Calculated properties

EAM (force field) run on CuAl6 (I4/mmm), -2.25% biaxial strain in the (001) plane finished: volume = 14.7 Å³ per atom
HSE06 run on PbZrMg2O6 (R3, no. 146), under biaxial strain of +2% in the (0001) plane finished: mean electron mass = 0.55 electron masses
MACE-MPA-0 (machine-learned potential) run on Hg2Zn2STe3 (Pmmm) finished: shear modulus (Hill average) = 15.71 GPa, Young's modulus (Hill average) = 42.09 GPa, Poisson's ratio (Hill average) = 0.340, longitudinal speed of sound in a polycrystal = 2.917 km/s, transverse speed of sound in a polycrystal = 1.437 km/s, elastic Debye temperature = 162.5 K
PBEsol run on Al3Cu8 (C2/m, no. 12) finished: density of states within about 0.4 eV of the Fermi level = 0.274 states/eV per atom
HSE06+D3(BJ) run on TaHfS2Se2 (C2/m, no. 12), under biaxial strain of -1.5% in the (100) plane finished: calculated band gap = 0.00 eV
r²SCAN run on Co5MoTa6 (Immm, no. 71) (remark: not the ground state) finished: density of states within about 0.4 eV of the Fermi level = 0.482 states/eV per atom, spin polarisation near the Fermi level = 50.69 %, largest spin moment on one atom = 1.682 μB
LDA run on Mo2W3 (Fmmm, no. 69), uniaxial strain ε = +0.75% along [001] finished: density of states within about 0.2 eV of the Fermi level = 0.541 states/eV per atom, uniaxial stress, positive in tension = 2.796 GPa
r²SCAN run on Zn3PbSeTe3 (Amm2, no. 38) finished: energy of formation = -0.44 eV per atom
HSE06 run on AgCu7 (Fm-3m, no. 225) finished: energy of formation = 0.05 eV per atom
r²SCAN run on Nb2Cr3N5 (P-6m2) finished: volume = 9.2 Å³ per atom
r2SCAN+rVV10 run on MoCr2Se4Te2 (P3m1, no. 156), P = 4.5 GPa (remark: not the ground state; doubtful) finished: volume = 19.9 Å³ per atom
PBEsol run on MnCu5Al (P4/mmm), on the lattice of MnAu5Al finished: density of states within about 0.4 eV of the Fermi level = 0.493 states/eV per atom, largest spin moment on one atom = 4.039 μB
PBEsol run on Cu3Ti2 (P4/nmm, no. 129), +3.38% [100]/[001] shear strain finished: density of states within about 0.2 eV of the Fermi level = 0.486 states/eV per atom, spin polarisation near the Fermi level = -4.48 %, largest spin moment on one atom = 0.236 μB, energy relative to the unstrained cell = 4.251 meV/atom, shear stress = 3.018 GPa
optPBE-vdW run on AlCuRu2 (P4/mmm, no. 123) finished: energy of formation = -0.12 eV per atom
PBEsol run on CdCaOS (P6_3mc, no. 186) (remark: without LO-TO splitting) finished: top optical phonon = 539 cm⁻¹
r²SCAN run on SnAg3 (P6_3/mmc, no. 194) finished: volume = 18.9 Å³ per atom [measured: SnAg3 (Pmmn): volume 18.49 Å³/atom (diffraction)]
PBEsol run on AlBi2S4I (C2/m, no. 12), under biaxial strain of -1% in the (001) plane finished: median energy of the optical transitions = 3.784 eV, energy relative to the unstrained cell = 1.380 meV/atom, mean in-plane stress, positive in tension = -0.831 GPa
r2SCAN+rVV10 run on 2H-NbS2 (P63/mmc), +1% uniaxial strain along [11-20] finished: density of states within about 0.2 eV of the Fermi level = 0.893 states/eV per atom
MACE-MPA-0 (machine-learned potential) run on ScCrO4 (Cmcm) (remark: without LO-TO splitting) finished: top optical phonon = 821 cm⁻¹
HSE06 run on MnSeTe (P3m1, no. 156) finished: density of states within about 0.2 eV of the Fermi level = 0.303 states/eV per atom, spin polarisation near the Fermi level = 67.75 %, largest spin moment on one atom = 3.936 μB
r²SCAN run on TiCu4Cd (F-43m) finished: density of states within about 0.2 eV of the Fermi level = 0.325 states/eV per atom, shear modulus (Hill average) = 68.70 GPa, Young's modulus (Hill average) = 177.7 GPa, elastic constant C11 = 219.3 GPa, elastic constant C12 = 105.4 GPa, elastic constant C44 = 77.87 GPa
PBEsol run on SnPd3 (Fm-3m, no. 225) finished: density of states within about 0.2 eV of the Fermi level = 0.422 states/eV per atom, mean Fermi velocity = 8.278 10⁵ m/s
HSE06 run on ZnCoBa2O2S2 (P3m1, no. 156) finished: calculated band gap = 2.79 eV
v2-sregTM run on Pt2Ge (P6_3/mmc, no. 194) finished: density of states within about 0.2 eV of the Fermi level = 0.457 states/eV per atom